At the GGA-PBEsol level, NiPdCo₂Fe₄ (space group P4mm) (-2% uniaxial strain along [110]) shows a lattice constant a of 2.643 Å, a lattice constant c of 13.14 Å, a density of 9.168 g/cm³, a mean distance to the nearest neighbour of 2.443 Å, a shortest distance from Co to its first shell of neighbours of 2.373 Å and a longest distance from Co to its first shell of neighbours of 2.980 Å.

At the r²SCAN level, MnFeIr2Co2Ga2 (space group P-4m2) shows a lattice constant a of 4.175 Å, a lattice constant c of 5.900 Å, a density of 12.15 g/cm³ and a mean distance to the nearest neighbour of 2.547 Å.

At the r²SCAN level, GaFeO₄ (space group I4₁md) shows a lattice constant a of 6.266 Å, a lattice constant c of 5.790 Å, a density of 5.539 g/cm³, a mean distance to the nearest neighbour of 1.830 Å, a shortest distance from Ga to its first shell of neighbours of 1.922 Å and a longest distance from Ga to its first shell of neighbours of 1.957 Å.

At the r²SCAN level, WLaSr₂O₆ (space group C2/m) (+0.5% biaxial strain in the (001) plane) shows a lattice constant a of 10.18 Å, a lattice constant b of 5.975 Å, a lattice constant c of 6.014 Å, a density of 6.531 g/cm³, a mean distance to the nearest neighbour of 2.129 Å and a shortest distance from W to its first shell of neighbours of 1.968 Å.

At the r²SCAN level, WTiZr₂N₄ (space group C2/m) (-1.5% biaxial strain in the (100) plane) shows a lattice constant a of 10.33 Å, a lattice constant b of 3.088 Å, a lattice constant c of 5.476 Å, a density of 9.107 g/cm³, a mean distance to the nearest neighbour of 2.153 Å and a shortest distance from Zr to its first shell of neighbours of 2.222 Å.

At the HSE06+D3 level, C₂H₁₂Ga₂N₂ (space group P2₁/c) (at 0.5 GPa) shows a lattice constant a of 4.927 Å, a lattice constant b of 7.113 Å, a lattice constant c of 10.54 Å, a density of 2.037 g/cm³, a mean distance to the nearest neighbour of 1.228 Å and a shortest distance from N to its first shell of neighbours of 1.019 Å.

At the HSE level, Zn₂CdSeTe₂ (space group P3m1) (+0.75% uniaxial strain along [11-20]) shows a lattice constant a of 4.330 Å, a lattice constant c of 10.70 Å, a density of 5.490 g/cm³, a mean distance to the nearest neighbour of 2.629 Å, a shortest distance from Se to its first shell of neighbours of 2.589 Å and a longest distance from Se to its first shell of neighbours of 2.649 Å.

At the GGA-PBEsol level, Ga₂SeS (space group P2/m) (-1% uniaxial strain along [010]) shows a lattice constant a of 4.569 Å, a lattice constant b of 3.720 Å, a lattice constant c of 9.905 Å, a density of 4.943 g/cm³, a mean distance to the nearest neighbour of 2.393 Å and a shortest distance from Ga to its first shell of neighbours of 2.369 Å.

At the r2SCAN+rVV10 level, PdSBr (space group C2/m) (-1.5% biaxial strain in the (001) plane) shows a lattice constant a of 12.72 Å, a lattice constant b of 3.385 Å, a lattice constant c of 7.088 Å, a density of 5.375 g/cm³, a mean distance to the nearest neighbour of 2.290 Å and a shortest distance from Br to its first shell of neighbours of 2.502 Å.

According to HSE06+D3, C20H8S2 (space group P21/c) (at 2 GPa) has a lattice constant a of 9.404 Å, a lattice constant b of 4.068 Å, a lattice constant c of 16.94 Å, a density of 1.780 g/cm³, a mean distance to the nearest neighbour of 1.246 Å and a shortest distance from S to its first shell of neighbours of 1.753 Å. In the lab, C20H8S2 (P21/c) shows a = 9.659, b = 4.373 Å (single crystal, 173 K, single-crystal X-ray diffraction, on the paper's own axes).

According to r²SCAN, Ta₂CuO₆ (space group P4₂/mnm) has a lattice constant a of 4.774 Å, a lattice constant c of 9.038 Å, a density of 8.409 g/cm³ and a mean distance to the nearest neighbour of 1.989 Å.

At the HSE level, β-MoMgO₄ shows a lattice constant a of 10.29 Å, a lattice constant b of 9.297 Å, a lattice constant c of 7.030 Å, a density of 3.800 g/cm³, a mean distance to the nearest neighbour of 1.799 Å and a β of the conventional cell of 106.8 °.

According to GGA-PBEsol, Co₅Pd₄ (space group I4/mmm) (no spin) has a lattice constant a of 7.711 Å, a lattice constant c of 3.664 Å, a density of 10.98 g/cm³ and a mean distance to the nearest neighbour of 2.439 Å.

According to r²SCAN, BiZnSrF (space group P4/nmm) (+1% biaxial strain in the (001) plane) has a lattice constant a of 4.412 Å, a lattice constant c of 9.437 Å, a density of 6.887 g/cm³, a mean distance to the nearest neighbour of 2.674 Å, a shortest distance from Sr to its first shell of neighbours of 2.537 Å and a longest distance from Sr to its first shell of neighbours of 2.537 Å.

According to r2SCAN+rVV10, MoVTi₂Te₈ (space group Pmm2) has a lattice constant a of 3.666 Å, a lattice constant b of 13.75 Å, a lattice constant c of 6.399 Å, a density of 6.503 g/cm³ and a mean distance to the nearest neighbour of 2.750 Å.

At the GGA-PBEsol level, Ga₂Ru₄MnMg (space group P4/mmm) (P4/mmm order with 33% unlike pairs) shows a lattice constant a of 4.243 Å, a lattice constant c of 5.953 Å, a density of 9.652 g/cm³ and a mean distance to the nearest neighbour of 2.585 Å.

According to r2SCAN+D3(BJ), TiHf₃S₄Se₄ (space group P-3m1) (+1.5% biaxial strain in the (0001) plane) has a lattice constant a of 3.689 Å, a lattice constant c of 23.82 Å, a density of 6.078 g/cm³, a mean distance to the nearest neighbour of 2.583 Å, a shortest distance from Se to its first shell of neighbours of 2.581 Å and a longest distance from Se to its first shell of neighbours of 2.650 Å.

According to r²SCAN, HgCu₂GeSe₂Te₂ (space group Amm2) (+1.2% uniaxial strain along [100]) has a lattice constant a of 8.605 Å, a lattice constant b of 8.495 Å, a lattice constant c of 11.40 Å, a density of 6.486 g/cm³, a mean distance to the nearest neighbour of 2.514 Å and a shortest distance from Cu to its first shell of neighbours of 2.420 Å.

At the r2SCAN+rVV10 level, Pt₂SnZrSe₈ (space group P1) (-2% biaxial strain in the (001) plane) shows a lattice constant a of 6.965 Å, a lattice constant b of 6.973 Å, a lattice constant c of 13.32 Å, a density of 7.329 g/cm³, a mean distance to the nearest neighbour of 2.549 Å and a shortest distance from Zr to its first shell of neighbours of 2.597 Å.

At the GGA-PBEsol level, keatite (SiO₂) (-4.5% uniaxial strain along [110]) shows a lattice constant a of 7.409 Å, a lattice constant c of 9.442 Å, a density of 2.314 g/cm³, a mean distance to the nearest neighbour of 1.614 Å, a shortest distance from O to its first shell of neighbours of 1.606 Å and a longest distance from O to its first shell of neighbours of 1.628 Å. Measurements on unstrained SiO2 (amorphous, fused quartz glass) find a density of 2.2 g/cm³ (293 K). Measurements on unstrained SiO2 (keatite, tetragonal, P41212) find a = 7.456, c = 8.604 Å.

According to r²SCAN, NiHfGe₂ (space group Pmn2₁) (-3% biaxial strain in the (100) plane) has a lattice constant a of 3.968 Å, a lattice constant b of 5.887 Å, a lattice constant c of 5.275 Å, a density of 10.31 g/cm³, a mean distance to the nearest neighbour of 2.467 Å and a shortest distance from Ge to its first shell of neighbours of 2.413 Å.

At the r²SCAN level, Zn₄Sr₂GeSi₃ (space group P-4m2) (+1% biaxial strain in the (001) plane) shows a lattice constant a of 4.344 Å, a lattice constant c of 10.44 Å, a density of 5.004 g/cm³, a mean distance to the nearest neighbour of 2.668 Å, a shortest distance from Ge to its first shell of neighbours of 2.587 Å and a longest distance from Ge to its first shell of neighbours of 2.587 Å.

At the r2SCAN+rVV10 level, alpha-PbO (-2% uniaxial strain along [110]) shows a lattice constant a of 3.938 Å, a lattice constant c of 5.096 Å, a density of 9.380 g/cm³, a mean distance to the nearest neighbour of 2.306 Å, a shortest distance from Pb to its first shell of neighbours of 2.306 Å and a longest distance from Pb to its first shell of neighbours of 2.306 Å. As measured, unstrained PbO (red, PH4I type (B10), P4/nmm) has a = 3.96, c = 5 Å. As measured, unstrained PbO (red, tetragonal (litharge), P4/nmm) has a density of 9.35 g/cm³ (303 K, X-ray).

At the HSE level, SrZrO3 (space group Pnma) (-1.2% uniaxial strain along [100]) shows a lattice constant a of 5.756 Å, a lattice constant b of 8.211 Å, a lattice constant c of 5.802 Å, a density of 5.494 g/cm³, a mean distance to the nearest neighbour of 2.177 Å and a shortest distance from O to its first shell of neighbours of 2.088 Å. Measurements on SrZrO3 (perovskite, Pnma) find a = 4.1 Å (on the paper's own axes). Measurements on unstrained SrZrO3 (Pnma) find a density of 5.48 g/cm³.